Task: estimate the PW91 result for InGa2N3 (Cmc21) (remark: doubtful: it includes the strain energy of another functional's geometry).
Answer: enthalpy of formation -0.42 eV/atom

Task: estimate the PET-OMat-S (machine-learned potential) result for hexagonal GaTe (remark: doubtful: it includes the strain energy of another functional's geometry).
Answer: enthalpy of formation -0.35 eV/atom
As measured, GaTe (C2/m) has a formation enthalpy of -78 kJ/mol (298 K, calorimetry).

Q: What does PBE+D3(BJ) give for HfSn3Zr4S16 (C2/m, monoclinic)?
A: The enthalpy of formation is -1.18 eV/atom.

Q: What does vdW-DF-cx give for Ge2SnN4 (Pm, monoclinic) (remark: doubtful: it includes the strain energy of another functional's geometry)?
A: The enthalpy of formation is -0.01 eV/atom.

Task: estimate the PBE+D3(BJ) result for a two-dimensional crystal of Hf2TiS6 (C2/m, monoclinic) (number of layers: 1).
Answer: enthalpy of formation -1.50 eV/atom

Q: What does PW91 give for Ag2NiSn (Pmn21, orthorhombic) (remark: doubtful: it includes the strain energy of another functional's geometry)?
A: The enthalpy of formation is 0.07 eV/atom.

Task: estimate the PET-OMat-S (machine-learned potential) result for Ni2Cu5 (R-3m, rhombohedral).
Answer: enthalpy of formation 0.00 eV/atom

Task: estimate the PET-OMat-S (machine-learned potential) result for ordered GeTe0.5Se0.5 (R3m, rhombohedral).
Answer: enthalpy of formation -0.15 eV/atom

Q: What does DFT (PBEsol) give for InAl2N3 (Cmc21, orthorhombic)?
A: The enthalpy of formation is -0.93 eV/atom.

Task: estimate the PET-MAD-S 1.6+D3(BJ) (machine-learned potential) result for a two-dimensional crystal of ordered In0.5Ga0.5S0.5Se0.5 (P3m1, trigonal) (number of layers: 1).
Answer: enthalpy of formation -0.63 eV/atom

Task: estimate the MS2 result for Ge5SiN8 (I-4) (remark: doubtful: it includes the strain energy of another functional's geometry).
Answer: enthalpy of formation -0.18 eV/atom

Q: What does MACE-MPA-0 (machine-learned potential) give for Al2InP2As (Cm, monoclinic)?
A: The enthalpy of formation is -0.44 eV/atom.

Q: What does DFT (PBEsol) give for ScCuSi (P-62m)?
A: The enthalpy of formation is -0.73 eV/atom.

Q: What does SevenNet-l3i5 (machine-learned potential) give for LiAlO2 (P41212, tetragonal)?
A: The enthalpy of formation is -2.74 eV/atom.
In experiments on it, the formation enthalpy is -1190 kJ/mol (298 K, Kubaschewski's thermochemical tables).

Q: What does TPSS give for HfSnSe2S2 (P1, triclinic) (remark: doubtful: it includes the strain energy of another functional's geometry)?
A: The enthalpy of formation is -0.80 eV/atom.

Q: What does DFT (PBEsol) give for α-quartz SiO2 (P3221, trigonal)?
A: The enthalpy of formation is -2.77 eV/atom.
When it is measured, the formation enthalpy is -3.1471 eV/atom (alpha quartz).